Simulation summary

We ran PBE on In6P5As (C222) and found that its volume is 26.9 A^3/atom. When In$_{2}$AlP$_{3}$ (P3m1, trigonal) is calculated with PBEsol, the volume is 23.7 A^3/atom. When Ga$_{4}$AlN$_{5}$ (I-4m2, tetragonal) is calculated with PBE, the volume is 11.5 A^3/atom. We ran PBE on Ba$_{4}$SbNbS$_{8}$ (C2/m, monoclinic) (uniaxial strain ε = +2.4% along [010]) and found that its volume is 28.5 A^3/atom. We ran PET-OMat-S (machine-learned potential) on Ba$_{2}$PbP$_{2}$ (Cmc2$_{1}$, orthorhombic) and found that its volume is 33.1 A^3/atom. We ran rev-vdW-DF2 on Mo$_{4}$S$_{5}$SeTe$_{2}$ (P3m1, trigonal) (biaxial ε$_{∥}$ = -1.5%, (0001) plane) and found that its volume is 19.4 A^3/atom. We ran r2SCAN on Sn$_{2}$CGe (P-4m2, tetragonal) (at a pressure of 6 GPa) and found that its volume is 20.5 A^3/atom. We ran r2SCAN on Mg$_{4}$Zn$_{3}$O$_{7}$ (R-3m, rhombohedral) and found that its volume is 9.5 A^3/atom. We ran PET-OMAD-S (machine-learned potential) on BiGaS$_{3}$ (R3c, rhombohedral) and found that its volume is 21.9 A^3/atom. When BaPb$_{3}$Al$_{2}$Nb$_{2}$O$_{12}$ (I4mm, tetragonal) is calculated with r²SCAN+rVV10, the volume is 12.3 A^3/atom. We ran PBE+D3(BJ) on Sb (Cmce) (at 2 GPa) and found that its volume is 28.0 A^3/atom. In the lab, Sb (R-3m) at ambient pressure shows a volume of 29.96 Å³/atom (4 K, diffraction). When Sn$_{2}$PbSi (Pmm2, orthorhombic) (biaxial ε$_{∥}$ = -0.75%, (001) plane) is calculated with LAK, the volume is 34.5 A^3/atom. We ran PET-OMat-S (machine-learned potential) on Pb7Sn (P3m1) and found that its volume is 42.6 A^3/atom. We ran PBE on Ni$_{2}$SSe (R-3m, rhombohedral) and found that its volume is 14.3 A^3/atom. We ran PBEsol on Au$_{10}$InBi (C2, monoclinic) and found that its volume is 18.4 A^3/atom. When Ti$_{5}$CoSb$_{2}$ (I4/mcm, tetragonal) (biaxial ε$_{∥}$ = +1.5%, (100) plane) is calculated with PBE, the volume is 17.7 A^3/atom. When InCuS$_{2}$ (P3m1, trigonal) is calculated with PET-OMAD-S (machine-learned potential), the volume is 18.9 A^3/atom. Measurements on InCuS2 (I-42d) find a volume of 21.22 Å³/atom (diffraction). We ran PBEsol on Ga$_{3}$Zn (Pm-3m, cubic) and found that its volume is 16.8 A^3/atom. When CaSrAl$_{7}$Ge (P4mm, tetragonal) is calculated with PET-OMat-S (machine-learned potential), the volume is 21.6 A^3/atom. We ran PBE on NaAgTa2O6 (R3) and found that its volume is 12.2 A^3/atom. We ran r2SCAN on Pb$_{5}$SeTe$_{4}$ (I4/mmm, tetragonal) and found that its volume is 33.8 A^3/atom. When Ga4PAs3 (Pc) (+3% biaxial strain in the (010) plane) is calculated with PW91, the volume is 24.3 A^3/atom. We ran SevenNet-l3i5 (machine-learned potential) on IrPd$_{2}$NiGe$_{2}$ (P-4m2, tetragonal) and found that its volume is 15.0 A^3/atom. When NbWMo2S8 (Pmm2) (at 1.5 GPa) is calculated with GFN1-xTB (tight binding), the volume is 16.7 A^3/atom. When AgNaNiF$_{4}$ (I4mm, tetragonal) is calculated with PBEsol, the volume is 13.0 A^3/atom. When hexagonal InGaO$_{3}$ is calculated with LDA, the volume is 11.3 A^3/atom. In experiments on it, the volume is 11.42 Å³/atom (diffraction). When β-dimolybdenum nitride (uniaxial strain ε = -0.75% along [100]) is calculated with MACE-MPA-0 (machine-learned potential), the volume is 12.3 A^3/atom. Measurements on unstrained Mo2N (I41/amd) find a volume of 11.76 Å³/atom (diffraction). When Ba2SrNb3O9 (P4/mmm) is calculated with PBE, the volume is 13.8 A^3/atom. When HZO (I-4m2, tetragonal) is calculated with PBEsol, the volume is 13.9 A^3/atom. When RuSTe (Cm, monoclinic) (biaxial ε$_{∥}$ = +2%, (001) plane) is calculated with SevenNet-l3i5 (machine-learned potential), the volume is 21.0 A^3/atom. We ran MACE-MPA-0 (machine-learned potential) on orthorhombic perovskite lanthanum scandate (biaxial ε$_{∥}$ = +1.2%, (001) plane) and found that its volume is 13.7 A^3/atom. Experiment gives unstrained LaScO3 (Pnma) a volume of 13.31 Å³/atom (diffraction). When Ga$_{3}$AlAs$_{4}$ (Amm2, orthorhombic) (at a pressure of 1.5 GPa) is calculated with PBEsol, the volume is 22.3 A^3/atom.